Simulation summary

Q: What does r2SCAN meta-GGA give for monoclinic Y2WMoSi2C (No. 8) (under uniaxial strain of -1% in the [001] direction)?
A: The volume per atom is 17.5 Å^3/atom.

Q: What does Buckingham (force field) give for brookite (titanium(IV) oxide) (biaxially strained by -0.75% in the (001) plane)?
A: The volume per atom is 10.5 Å^3/atom.
In the lab, unstrained TiO2 (Pbca) shows a volume of 10.72 Å³/atom (diffraction).

Q: What does r2SCAN meta-GGA give for Pb3SnTe4 (C2/m) (-1% biaxial strain in the (001) plane)?
A: The volume per atom is 33.8 Å^3/atom.

Task: estimate the r2SCAN+D3(BJ) result for monoclinic BiSbP2Te6 (No. 8) (biaxially strained by -1.5% in the (100) plane).
Answer: volume per atom 30.3 Å^3/atom

Task: estimate the MACE-MPA-0 (machine-learned potential) result for tetragonal GdCo2Ge2 (No. 139).
Answer: volume per atom 16.2 Å^3/atom

Q: What does r2SCANh give for trigonal LiIrSe2 (No. 164) (P = 4 GPa)?
A: The volume per atom is 17.1 Å^3/atom.

Q: What does DFT (PBEsol) give for orthorhombic MnPb4 (No. 69) (remark: not the ground state)?
A: The volume per atom is 28.0 Å^3/atom.

Task: estimate the r2SCAN+D3(BJ) result for rhombohedral Sb4S3 (No. 166) (biaxially strained by -0.5% in the (0001) plane).
Answer: volume per atom 26.2 Å^3/atom

Task: estimate the SOGGA11 result for orthorhombic Co3Ge (No. 63) (ferromagnetic).
Answer: volume per atom 12.0 Å^3/atom

Q: What does DFT (PBEsol) give for AgCuCdSiTe4 (I-4)?
A: The volume per atom is 29.0 Å^3/atom.

Q: What does r2SCAN meta-GGA give for tetragonal USbBi (No. 129) (biaxially strained by +3.6% in the (001) plane)?
A: The volume per atom is 30.8 Å^3/atom.

Q: What does PET-OMat-S (machine-learned potential) give for orthorhombic HgCdSeTe (No. 25) (Pmm2 ordered phase, 67% dissimilar pairs)?
A: The volume per atom is 33.5 Å^3/atom.

Q: What does PET-MAD-S 1.6 (machine-learned potential) give for rhombohedral ordered Cd0.75Hg0.25Se (No. 160)?
A: The volume per atom is 29.1 Å^3/atom.

Task: estimate the r2SCAN+rVV10 result for orthorhombic lead monosulfide (No. 63) (P = 6 GPa).
Answer: volume per atom 23.2 Å^3/atom
In the lab, PbS (Fm-3m) at ambient pressure shows a volume of 25.98 Å³/atom (200 K, diffraction).

Task: estimate the DFT (PBEsol) result for orthorhombic ordered ZnSe0.125Te0.875 (No. 25).
Answer: volume per atom 27.2 Å^3/atom

Task: estimate the rVV10 result for hexagonal InB2N3 (No. 176).
Answer: volume per atom 11.5 Å^3/atom

Task: estimate the HSE06+D3 result for I3F (Cmc21).
Answer: volume per atom 39.0 Å^3/atom

Task: estimate the rev-vdW-DF2 result for trigonal ZrSn2PtS8 (No. 156).
Answer: volume per atom 21.7 Å^3/atom

Task: estimate the MACE-MPA-0 (machine-learned potential) result for trigonal SrY2S3 (No. 164) (P-3m1 ordered phase, 33% dissimilar pairs).
Answer: volume per atom 23.1 Å^3/atom

Q: What does r2SCAN meta-GGA give for tetragonal YFe2Al2 (No. 139) (alternating spin-up and spin-down (110) planes)?
A: The volume per atom is 17.4 Å^3/atom.

Task: estimate the PET-OMAD-S (machine-learned potential) result for tetragonal Ta6ZnAu (No. 123).
Answer: volume per atom 17.1 Å^3/atom

Task: estimate the DFT (PBEsol) result for LuAuO2 (R-3m).
Answer: volume per atom 15.4 Å^3/atom

Q: What does MACE-MPA-0 (machine-learned potential) give for orthorhombic Li2CdSiSe2Te2 (No. 42)?
A: The volume per atom is 27.8 Å^3/atom.

Q: What does SevenNet-0 (machine-learned potential) give for monoclinic Co2Pt (No. 8)?
A: The volume per atom is 12.8 Å^3/atom.